Simulation summary

Compound	Space group	Case	Functional	Remark	Result	expt.
Na3VTe4	R3m	-	r2SCAN	without LO-TO splitting	highest zone-center phonon frequency 286 cm-1	-
MnCo3Pt2Ni2	P-4m2	at 4 gigapascals	HISS	-	net magnetic moment 1.52 μB/atom	-
Pd10Au2SeS	I4/mmm	uniaxially strained by +1% along [001]	PBEsol	-	density of states within about 0.4 eV of the Fermi level 0.640 states/eV per atom; energy relative to the unstrained cell 0.547 meV/atom; uniaxial stress, positive in tension 1.235 GPa	-
AlPb2TaO6	I4/m	at 6 gigapascals	r2SCAN	-	volume 11.7 Å³/atom	-
SrRh2SiGe	Fmm2	I4mm atomic arrangement	PBEsol+DMFT	-	largest lasting moment of a d shell in the paramagnet 0.029 μB; largest instantaneous moment of a d shell 1.153 μB; mass enhancement of the quasiparticles 1.042	-
Hf3S5Se	R3	-	rMS-RPBEl	doubtful: it includes the strain energy of another functional's geometry	formation energy -1.47 eV/atom	-
C10H8ClP3	P-1	-	HSE06+D3(BJ)	-	theoretical band gap 2.57 eV	-
BaSrNiSbO6	F-43m	(001) biaxial strain, ε = -1%	r2SCAN	-	density 6.757 g/cm³; mean distance to the nearest neighbour 2.122 Å; shortest distance from Sr to its first shell of neighbours 2.776 Å; longest distance from Sr to its first shell of neighbours 2.802 Å; strain normal to the (001) plane 0.854 %	-
Cs4Ca2Cl4IBr3	Amm2	uniaxially strained by +1% along [010]	HSE06	-	theoretical band gap 5.44 eV	-
MnCu2Ga	P4/mmm	-	r2SCAN	not the ground state	density 7.998 g/cm³; mean distance to the nearest neighbour 2.630 Å; lattice constant a 3.782 Å; lattice constant c 3.655 Å; shortest distance from Cu to another atom 2.630 Å	-
LaAu2O4	I4_1/a	-	r2SCAN	-	formation energy -1.50 eV/atom	-
La2BiTe	Cmme	(001) biaxial strain, ε = -0.75%	HSE06	-	density of states within about 0.4 eV of the Fermi level 0.399 states/eV per atom; energy relative to the unstrained cell 1.301 meV/atom; mean in-plane stress, positive in tension -0.781 GPa	-
Hf6PdSn	P3	-	PBEsol+DMFT	-	theoretical band gap 0.00 eV	-
Fe5Ir	Amm2	-	r2SCAN	doubtful	largest spin moment on one atom 2.734 μB	-
CaTcF6	Fm-3m	-	PET-MAD-S 1.6 (machine-learned potential)	-	volume 18.3 Å³/atom	-
A15 Nb3In	-	uniaxially strained by +0.75% along [110]	PET-OMat-S (machine-learned potential)	-	volume 19.0 Å³/atom	unstrained Nb3In (Pm-3n): volume 18.64 Å³/atom (diffraction)
MnRhNiZn	Pmmm	-	PBEsol	-	lowest optical phonon at the zone centre (negative if imaginary) 97.84 cm⁻¹	-
TaS2	R-3m	-	rVV10	-	density of states within about 0.2 eV of the Fermi level 0.546 states/eV per atom; shear modulus (Hill average) 26.56 GPa; Young's modulus (Hill average) 67.43 GPa; elastic constant C11 157.3 GPa; elastic constant C12 35.12 GPa; elastic constant C13 14.59 GPa	-
HfAl2F8	C2/m	-	PBEsol	-	static dielectric constant 8.0	-
Ga5N2PSb2	R3m	on the lattice of Ga5N2PAs2	PBEsol	-	density of states within about 0.2 eV of the Fermi level 0.188 states/eV per atom	-
SrZnSi	P-6m2	-	WC	-	formation energy -0.44 eV/atom	-
Np	P4/nmm	-	HSE06	-	volume 17.8 Å³/atom	Np (Pnma): volume 19.22 Å³/atom (diffraction)
pyrite-type SiN2	-	uniaxially strained by -1.2% along [001]	PBEsol	-	theoretical smallest direct gap 5.616 eV	-
MgIn2HfO6	R-3	on the lattice of MgLa2HfO6	PBEsol	-	bulk modulus 98 GPa	-